Simulation summary

crystal	symmetry	system	expt.	functional	remark	result
Sc$_{5}$InN$_{6}$	C2/m	-	-	SevenNet-0 (machine-learned potential)	-	bulk modulus 191 GPa
L-SbOF	-	neutral antimony vacancy, simulation box of 24 atoms	-	LDA	-	computed widest gap near the Fermi level 1.150 eV; computed gap between filled and empty levels 0.268 eV
HfTiGe$_{2}$Si$_{2}$	C2	-	-	PET-MAD-S 1.6 (machine-learned potential)	-	shear modulus (Hill average) 83.28 GPa; Young's modulus (Hill average) 201.6 GPa
Ga$_{3}$As$_{2}$Sb	I$\bar{4}$m2	indium-on-gallium substitution (next to 4 As), substituted fraction x = 1/15	-	GGA-PBE	-	lattice constant a 4.200 Å; lattice constant c 17.91 Å; mean distance from the doped site to its 4 nearest neighbours 2.664 Å; change in volume per atom 1.317 %
TiCrP	P$\bar{6}$2m	-	volume = 12.96 Å³/atom (diffraction)	PET-OMat-S (machine-learned potential)	-	volume 12.8 Å³/atom
PdCrSb2	-	(10-10) film, about 7 Å thick, with As for the outermost Sb	-	GGA-PBEsol	-	mean distance to the nearest neighbour 2.559 Å; height between the outermost atoms 4.960 Å; distance from a replaced site to the nearest atom of the rest of the film 2.498 Å
Ta$_{2}$As$_{3}$P	Cm	(010) facet, 6.7 Å thick film	-	GGA-PBEsol	-	work function 4.64 eV
CuAuSn	I4/mmm	(001) facet, 6.4 Å thick film	-	r²SCAN	doubtful: it includes the strain energy of another functional's geometry	surface energy 0.69 J/m2
SnBaF4	P4/nmm, No. 129	isolated sheet, thickness of 2 layers	-	PBE+D3	-	ionization energy 5.59 eV
Ga$_{3}$PSb$_{2}$	Imm2	(010) facet, 6.3 Å thick film	-	PET-OMat-S (machine-learned potential)	-	surface energy 0.48 J/m2
MgZnO$_{2}$	P3m1	(11$\bar{2}$0) facet, 6.6 Å thick film	MgZnO2 (alloy, P63mc): band gap = 4.5 eV (film)	HSE06+D3(BJ)	-	computed band gap 3.82 eV
PtAu	P4/mmm	(101) facet, 3.7 Å thick film	-	EAM (force field)	-	surface energy 1.16 J/m2
CuAgIn$_{2}$Se$_{4}$	I$\bar{4}$	-	-	PET-OMAD-S (machine-learned potential)	-	elastic Debye temperature 186.9 K
Ti$_{2}$SiGe	C2/m	(010) facet, 7.3 Å thick film	-	r²SCAN	-	density of states within about 0.2 eV of the Fermi level 0.764 states/eV per atom
IrCoSi$_{2}$	-	(001) film, ~9 Å thick, outermost Ir replaced by Pt	-	MS2	-	density of states within about 0.2 eV of the Fermi level 0.442 states/eV per atom
Mg$_{2}$InAl$_{3}$O$_{8}$	Cm	neutral oxygen vacancy (site 6 of 8), 56-atom cell, chemical potentials of the pure elements	-	GGA-PBE	-	formation energy 4.91 eV
V$_{2}$SnMoO$_{8}$	Immm	-	-	LAK	doubtful: it includes the strain energy of another functional's geometry	formation energy -2.40 eV/atom
K8SbP5	Amm2	-	-	PET-MAD-S 1.6 (machine-learned potential)	-	formation energy -0.51 eV/atom
Mg$_{5}$ZnS$_{6}$	Cmmm	neutral magnesium vacancy (site 2 of 3), simulation box of 24 atoms	-	GGA-PBEsol	-	mean outward shift of the defect site's first shell of neighbours 0.039 Å; largest shift of a host atom 0.093 Å
SiGe$_{5}$N$_{8}$	Pm	neutral germanium vacancy (site 2 of 5), simulation box of 28 atoms	-	r²SCAN	-	net spin moment of the cell 4 μB; largest spin moment on one atom 0.786 μB
Mn$_{3}$O$_{4}$	I4$_{1}$/amd	cadmium-on-manganese substitution (site 1 of 2), substituted fraction x = 1/12	-	HSE03	not the ground state	computed widest gap near the Fermi level 1.763 eV; computed gap between filled and empty levels 1.763 eV; net spin moment of the cell 47 μB; largest spin moment on one atom 4.516 μB
Bi$_{2}$TeI	R$\bar{3}$m	bromine-on-tellurium substitution, 12.5% Br substitution	-	PBE+D3(BJ)	-	lattice constant a 4.415 Å; lattice constant c 51.91 Å; mean distance from the doped site to its 3 nearest neighbours 3.029 Å; change in volume per atom 0.332 %
HfPtGe$_{2}$	Pmn2$_{1}$	(100) facet, 3.9 Å thick film	-	rev-vdW-DF2	-	electron affinity 4.31 eV
ZnCl$_{2}$	R$\bar{3}$m	sheet, 4-layer slab	-	rev-vdW-DF2	-	electron affinity 3.81 eV